DFT results

1. In2SbBi in P4mm, +2.25% [100] uniaxial strain: PBE+D3(BJ) lattice constant c 4.757 angstrom, density ρ 8.161 g/cm³, average nearest-neighbor distance 3.055 angstrom, smallest first-neighbour distance of antimony 3.037 angstrom, longest center-to-vertex distance in the Sb coordination polyhedron 3.052 angstrom, average lateral strain -0.862 %
2. B2 AuZn in Pm-3m, at p = 5 GPa: PBE density of states N(E) averaged over approximately EF ± 0.2 eV 0.228 states/eV per atom, average electron speed at the Fermi level 15.34 10⁵ m/s
3. PbWSe4 in P2/m: rev-vdW-DF2 cell volume per atom 24.6 Å³/atom
4. Zr2TiNiSi4 in Pm: PBE a 5.191 angstrom, lattice parameter b 3.758 angstrom, lattice constant c 6.458 angstrom, density ρ 5.329 g/cm³, average nearest-neighbor distance 2.506 angstrom, interaxial angle β in the conventional cell 96.93 degrees
5. ordered Ga0.75Al0.25P0.75As0.25 in R3m: GW (G0W0 from PBE) theoretical band gap 2.10 eV
6. Sn2GeSiO8 in Pmmm: r²SCAN (remark: doubtful: it includes the strain energy of another functional's geometry) E_f -2.05 eV atom⁻¹
7. ordered Mg1.5Zn1.5In2N4 in C2: PET-OMat-S (machine-learned potential) cell volume per atom 14.2 Å³/atom
8. ordered CuAl0.5Ga0.5S2 in I-4, under biaxial strain of -3% in the (001) plane: r2SCAN+D4 strain energy Es 11.23 meV atom⁻¹, average of the two in-plane principal stresses (tension taken as positive) -3.373 GPa
9. ordered Ge0.75Sn0.25 in P6_3mc: GFN1-xTB (tight binding) cell volume per atom 26.2 Å³/atom
10. NbMoO5 in I4mm: PBE cell volume per atom 18.5 Å³/atom
11. lithium metatantalate in Cmcm: r²SCAN theoretical minimum direct band gap 4.288 eV; vs observed: LiTaO3 (R3c): smallest direct gap 4.9 eV (298 K)
12. Bi2Br3I3, sheet: HSE06@PBE theoretical band gap 3.45 eV
13. CuBiO2 in P4mm: SevenNet-l3i5 (machine-learned potential) lowest ω_opt(Γ) (< 0 if imaginary) 101.0 1/cm
14. elemental antimony in Pm-3m, initial structure: R-3m: LDA density of states N(E) averaged over approximately EF ± 0.4 eV 0.491 states/eV per atom
15. InAl5N6 in Cm, under biaxial strain of +1.2% in the (100) plane: r²SCAN longest center-to-vertex distance in the In coordination polyhedron 2.133 angstrom, lattice strain perpendicular to the (100) planes -0.888 %
16. Hf2Zr2C3P in R-3m: optB88-vdW cell volume per atom 14.2 Å³/atom
17. tetragonal YOCl in P4/nmm: r2SCAN+rVV10 electron effective mass 0.52 m0
18. Mn4SnP10 in R3m: PBE net magnetization 0.92 Bohr magnetons per atom
19. WSSe, sheet: RPBE (remark: doubtful) ionization energy 5.78 eV
20. NiAs-type molybdenum mononitride in P6_3/mmc, +1.2% [0001] uniaxial strain: PET-MAD-S 1.6 (machine-learned potential) cell volume per atom 10.0 Å³/atom; vs observed: unstrained MoN (P63mc): volume 10.01 Å³/atom (diffraction)
21. ordered Mg0.75Hg0.25O in Cmmm: PBE+D3(BJ) (remark: without LO-TO splitting) maximum zone-center phonon frequency (no LO-TO splitting) 567 1/cm
22. Pb2MoO5 in C2/m, +2% uniaxial strain along [100]: PBEsol longest center-to-vertex distance in the O coordination polyhedron 2.303 angstrom, average lateral strain -0.576 %
23. SrCr3Mn4O12 in Im-3: PBE+U cell volume per atom 10.7 Å³/atom
24. ordered In0.5Al0.5P0.5Sb0.5 in Pmm2: MACE-MPA-0 (machine-learned potential) cell volume per atom 27.6 Å³/atom
25. 4H-germanium, +2.25% biaxial strain parallel to (0001), zero out-of-plane strain: Tersoff (force field) strain energy Es 13.29 meV atom⁻¹, average of the two in-plane principal stresses (tension taken as positive) 3.973 GPa
26. ordered Al0.5In0.5GaO3 in P-3m1, +1% biaxial strain parallel to (0001), zero out-of-plane strain: PBEsol electron effective mass 0.23 m0
27. wurtzite CdS in P63mc: PBE cell volume per atom 26.2 Å³/atom; vs observed: volume 25.12 Å³/atom (diffraction)
28. hafnium(IV) silicate in P-4m2: GW (G0W0 from PBE) theoretical band gap 3.59 eV; vs observed: HfSiO4 (amorphous): band gap 6.0 eV
29. HfGeSi2O8 in I-4m2, -3% biaxial strain in the (001) plane: PBEsol cell volume per atom 9.8 Å³/atom
30. PbGeMoO6 in P312: PET-MAD-S 1.6 (machine-learned potential) C44 37.18 GPa, isotropic Poisson ratio (VRH) 0.329, longitudinal sound speed in the polycrystalline material 4.939 km/s, vt (polycrystal) 2.495 km/s, Debye temperature from elastic constants 350.0 K
31. In6SbAs2P3 in P31m, under biaxial strain of -2% in the (0001) plane: GFN1-xTB (tight binding) (remark: without LO-TO splitting) maximum zone-center phonon frequency (no LO-TO splitting) 346 1/cm
32. ordered ZnS0.6Te0.4 in R3m, -2% [11-20] uniaxial strain: PET-MAD-S 1.6 (machine-learned potential) cell volume per atom 22.8 Å³/atom